Calculated properties

The (11-20) surface of InAlPSb (space group R3m) (6.4 Å film) was studied in HSE06@PBE, where its ionisation energy equals 5.43 eV. the B1 indium(III) nitride(001) surface (9.4 Å film) was studied in PBE, where its surface formation energy equals 0.74 J m⁻². Within HSE06@PBE, rutile GeO2 (space group P42/mnm) is found to have a calculated largest E_g near the Fermi energy of 2.987 eV and a calculated E_gap (HOMO-LUMO) of 2.987 eV. In the lab, it shows a band gap of 4.68 eV (rutile, 10 K, optical absorption). the Co3Mn(110) surface (space group Pmmm) (4.0 Å film) was studied in vdW-DF (remark: doubtful: the cells may differ in a second way, such as a distortion that only some of them made, so their differences needn't come from the stated change), where its net magnetic moment μ equals 2.23 μ_B/atom.